First-principles data

[rVV10] Zr2S3Se [P-3m1]: cell volume per atom = 23.9 Å³ per atom
[r2SCAN meta-GGA] W-Ta-Mo compound W3Ta8Mo [Immm]: cell volume per atom = 17.2 Å³ per atom
[PET-MAD-S 1.6 (machine-learned potential)] cesium thallium bismuth fluoride CsTl2BiF6 [R3]: cell volume per atom = 22.2 Å³ per atom
[DFT (PBEsol)] mercury zinc oxide HgZn3O4 [P-4m2]: cell volume per atom = 13.1 Å³ per atom
[BEEF-vdW] Hg3S2Se [C2]: cell volume per atom = 29.1 Å³ per atom
[DFT (PBEsol)] Cs2Mg2Si2O7 [P-31m]: cell volume per atom = 12.8 Å³ per atom
[PBEsol+D3(BJ)] Ga3P2As [P3m1]: cell volume per atom = 20.9 Å³ per atom
[DFT (PBEsol)] ilmenite-type ZnMnO3: cell volume per atom = 9.6 Å³ per atom
[mBEEF] scandium gallium aluminum nitride ScGaAl2N4 [Pm], under 16 GPa: cell volume per atom = 10.7 Å³ per atom
[DFT-LDA] zircon-type scandium vanadate: cell volume per atom = 11.2 Å³ per atom [observed: volume = 11.72 Å³/atom (diffraction)]
[rigid-ion Morse (force field)] rhombohedral barium titanate (remark: doubtful): cell volume per atom = 12.8 Å³ per atom [observed: volume = 12.85 Å³/atom (diffraction)]
[r2SCAN meta-GGA] B7NP6 [I-4m2], uniaxially strained by -1.2% along [001]: cell volume per atom = 10.7 Å³ per atom